First-principles data

AM05 gives TiSi2 (space group Fm-3m) a DOS near EF (about ±0.2 eV) of 1.119 states/eV per atom, a mean Fermi speed of 3.476 10⁵ m/s and a maximum local spin moment of 0.000 μB.
PBEsol+D3(BJ) gives cristobalite-type BPO4 (+1.6% biaxial strain in the (001) plane) a conduction-band effective mass of 0.58 m0.
DFT (LDA) gives tetragonal Fe1 Ge3 La1 (space group I4mm, #107) a mean atomic volume of 17.9 Å3/atom. In experiments on it, the volume is 19.01 Å³/atom (295 K, diffraction).
DFT (LDA) predicts that cubic ordered AgI0.75Cl0.25 (space group Pm-3m, #221) has a mean atomic volume of 24.3 Å3/atom.
DFT-PBE gives monoclinic Hf1 Mg4 O8 Si1 (space group C2/m, #12) (+2% uniaxial strain along [010]) a ΔE vs. the undeformed cell of 2.114 meV/atom and a σ (uniaxial, tension positive) of 3.244 GPa.
DFT-PBEsol gives Au2S (space group Pn-3m) (at 6 GPa) a lowest Γ-point phonon frequency excluding acoustic modes (imaginary reported as negative) of -34.64 cm-1.
GFN1-xTB (tight binding) gives SnSi5C6 (space group Cm) a longitudinal sound velocity vl (polycrystalline) of 9.459 km/s, a vt (polycrystal) of 5.492 km/s and a θD^el of 801.7 K.
revPBE gives Hf2ZrTiSi4 (space group Pm) a DOS near EF (about ±0.2 eV) of 0.261 states/eV per atom.